Computed values

GLLB-SC predicts that Ba₂ZrSnO₆ (P4/mmm) (under 3 GPa) has a calculated VBM–CBM gap of 5.67 eV. Experimentally, BaZr0.5Sn0.5O3 (alloy, Pm-3m) at ambient pressure has a band gap of 4.2 eV (UV-vis diffuse reflectance at room temperature).

DFT (PBE) gives GeZr₂TiO₈ (C2/m) a calculated minimum direct energy gap of 1.452 eV.

DFT (PBE) gives orthorhombic tridymite (silica) (C222₁) (uniaxial [100] strain of -1%) (remark: doubtful) a harmonic mean of the directional hole effective masses of 2.475 m_e.

DFT (PBEsol) predicts that ordered Mg₀.₅Zn₀.₅O (P4mm) (uniaxially strained by +1.5% along [001], zero transverse strain) has an ε(0) of 17.2.

GW (G0W0 from PBEsol) gives ordered GaTe₀.₅Se₀.₅ (R3m) a calculated VBM–CBM gap of 1.01 eV. In the lab, GaTe0.5Se0.5 (alloy, monoclinic, C2/m) shows a band gap of 1.8 eV (nanostructure, photoluminescence).

r2SCAN meta-GGA predicts that PtIn₄ (Im-3m) (remark: doubtful) has a density of electronic states g(E) within roughly 0.2 eV on either side of the Fermi level of 0.507 states/eV per atom.

PBE+U predicts that ScNiF₅ (Cmcm) has a V/N of 14.2 Å3/atom.

DFT (PBE) predicts that GeSiN₂O (Cc) (under 6 GPa) has a d_max from Si to its first coordination shell of 1.734 angstrom and a relative volume variation of -6.557 %.

DFT (PBEsol) gives ordered Hf₀.₂₅Zr₀.₂₅Ti₀.₅Ge₀.₅Si₁.₅ (C2) a density of electronic states g(E) within roughly 0.4 eV on either side of the Fermi level of 0.353 states/eV per atom.

DFT (PBEsol) predicts that ScPb₂NbO₆ (Pmm2) (uniaxial [010] strain of +1.6%) (remark: doubtful) has an electron effective mass m* of 0.79 m_e.

PBE+D3 gives La₂Cu₂Ag (P4/mbm) a ΔHf of -0.23 eV/atom.

DFT (PBE) predicts that LuAP (LuAlO₃) (R3c) (using the InAlO₃ cell parameters) has a minimum optical phonon frequency ω_min at the Γ point (imaginary modes negative) of 125.3 cm⁻¹, a one-third of the trace of the high-frequency dielectric tensor of 3.878, a direction-averaged n(0) of 1.969 and a ne − no of -0.023. When unstrained LuAlO3 (Pnma) is measured, the refractive index is 1.94 (single crystal, at 365 nm, Ce-activated).

HSE06@PBE predicts that ordered Ge₀.₅Si₀.₅O₂ (I-4) (-1.5% equibiaxial strain in (110)) has a calculated VBM–CBM gap of 6.35 eV.

PET-MAD-S 1.6 (machine-learned potential) predicts that Ti2HfCN2 (I4/mmm) (remark: without LO-TO splitting) has a top zone-centre optical mode of 617 cm⁻¹.

DFT (PBEsol) gives Ba₂RuTaO₆ (P4/mmm) (+1.2% equibiaxial strain in (001)) a calculated VBM–CBM gap of 0.00 eV.

DFT (PBE) gives Sb₄Bi₃Br₃ (C2/m) (using the Sb₄Bi₃Cl₃ cell parameters) a density of electronic states g(E) within roughly 0.2 eV on either side of the Fermi level of 0.514 states/eV per atom.

DFT-LDA gives an isolated sheet of ordered NbTe₀.₇₅S₀.₂₅Se (+3.2% uniaxial strain along the shortest lattice vector) (remark: doubtful) a vacuum work function of 5.18 eV.

DFT-LDA predicts that SbFeO₂F₂ (C2/c) (+2% biaxial (100) strain at constant perpendicular cell length) has a calculated minimum direct energy gap of 0.701 eV.

rigid-ion Morse (force field) predicts that Ba4SrZr5O15 (Cmmm) has a V/N of 14.7 Å3/atom.

PBE+D3(BJ) gives Ga3AlO6 (Cm) an electron effective mass m* of 0.25 m_e.

DFT (PBE) predicts that Y₂Mn₁₂As₇ (P-3) has a V/N of 14.9 Å3/atom.

DFT (PBEsol) gives β-lithium gallate (uniaxial [010] strain of -1.5%) a d_max from O to its first coordination shell of 1.979 angstrom and an average Poisson strain of 0.430 %.

r2SCAN meta-GGA gives Au₂AgSb (P-6m2) (remark: doubtful: it includes the strain energy of another functional's geometry) a ΔHf of 0.05 eV/atom.

DFT-LDA gives HfV₅CN₅ (P3m1) a V/N of 9.0 Å3/atom.